{"compound": "hexagonal Ta₃Pd₂PtIn₃ intermetallic", "space_group": "No. 189", "method": "DFT-LDA", "remark": "doubtful: it includes the strain energy of another functional's geometry", "ΔHf [eV per atom]": -0.14}
{"compound": "tetragonal In₂B₃N₅", "space_group": "No. 119", "system": "at 2 GPa", "method": "GGA-PBEsol", "cell volume per atom [Å3/atom]": 8.9}
{"compound": "YCd4", "space_group": "Pmma", "method": "r²SCAN", "DOS near EF (about ±0.2 eV) [states/eV per atom]": 0.433}
{"compound": "defect chalcopyrite mercury gallium sulfide", "space_group": "No. 82", "method": "GGA-PBEsol", "cell volume per atom [Å3/atom]": 22.5, "measured": "volume = 22.21 Å³/atom (diffraction)"}